First-principles data

MACE-MPA-0 (machine-learned potential) predicts that tetragonal ordered Zr0.75Ti0.25S2 [I-42m] has a heat of formation of -1.23 eV/atom. PBEsol predicts that hexagonal O2Si [P6322] has a heat of formation of -2.76 eV/atom. Experimentally, O2Si (α quartz, P3121) has a formation enthalpy of -910 kJ/mol (298 K). PBE+D3(BJ) gives trigonal ordered Mo0.5W0.5Se2 [P-3m1] a heat of formation of -0.62 eV/atom. PBEsol gives tetragonal O3SrTi [P4/mbm] a heat of formation of -3.28 eV/atom. Experimentally, O3SrTi (Pm-3m) has a formation enthalpy of -1671 kJ/mol, or -3.463 eV/atom (298 K, Kubaschewski's thermochemical tables).